With N12, we obtain for La3FeGe (P4mm) (at the lattice parameters of La3FeSn) a density of states within about 0.2 eV of the Fermi energy of 0.558 states/eV per atom.
Calculations on BiSF (P63mc) with r²SCAN yield a ΔE_f of -1.35 eV atom⁻¹.
With CHGNet 0.3.0 (machine-learned potential), we obtain for TiTa2Nb3 (P4/mmm) (uniaxial strain ε = -1.5% along [110]) a softest optical mode frequency at q = 0 (negative if unstable) of 32.47 cm^-1.
With r²SCAN, we obtain for TaNb2Mo3 (Cmmm) a ρ(300 K) of 6.2 μΩ cm.
With PBEsol, we obtain for ScAgSiSn (Pmmm) a ΔE_f of -0.35 eV atom⁻¹.
Experimentally, Y2S3 (monoclinic, P21/m) has a band gap of 2.58 eV. Calculations on Y2S3 (C2/c) with HSE06 yield a calculated band-gap energy of 2.75 eV.
With rVV10, we obtain for MnFeO2 (P4/mmm) a density of states within about 0.2 eV of the Fermi energy of 0.685 states/eV per atom, an average electron speed at the Fermi level of 3.486 10⁵ m/s, a degree of spin polarisation around E_F of -37.33 % and a largest atomic spin magnetic moment of 3.063 Bohr magnetons.
With r²SCAN, we obtain for Na4AuIBrCl (P2/m) (uniaxial strain ε = +0.8% along [001]) a lattice constant a of 7.263 angstrom, a lattice parameter b of 4.223 angstrom, a c-axis lattice parameter of 7.514 angstrom, a ρ_calc of 4.057 g/cm^3, a mean distance to the closest neighbouring atom of 2.941 angstrom and a shortest Au–neighbor distance in the first coordination shell of 3.032 angstrom.
With N12, we obtain for Pd2PtAg (P4/mmm) (remark: without LO-TO splitting) a top zone-centre optical mode of 198 cm^-1.
As measured, unstrained NbRhSn (AgAsMg type, F-43m) has a density of 9.06 g/cm³ (powder, X-ray density). As measured, unstrained NbRhSn (MgAgAs type, F-43m) has a = 6.132 Å. Calculations on half-Heusler NbRhSn (uniaxial strain ε = +1.5% along [111]) with r²SCAN yield a lattice constant a of 6.180 angstrom, a ρ_calc of 8.852 g/cm^3, a mean distance to the closest neighbouring atom of 2.666 angstrom, a shortest Rh–neighbor distance in the first coordination shell of 2.663 angstrom, a first-shell Rh bond distance (max.) of 2.714 angstrom and a strain averaged over the two transverse directions of -0.459 %.
When Se (P3221) is measured, the highest zone-centre phonon is 237 cm⁻¹ (Raman-active A1 mode). With r²SCAN+D3(BJ), we obtain for Se (P4_2/mnm) (remark: doubtful; without LO-TO splitting) a top zone-centre optical mode of 380 cm^-1.
In the lab, In0.5Al0.5N (alloy, wurtzite, P63mc) shows an optical gap of 2.56 eV (film, sputtered on sapphire, degenerate n-type 10^20-10^21 cm-3, Burstein-Moss shifted). With r²SCAN, we obtain for ordered In0.5Al0.5N (R-3m) a calculated band-gap energy of 2.49 eV.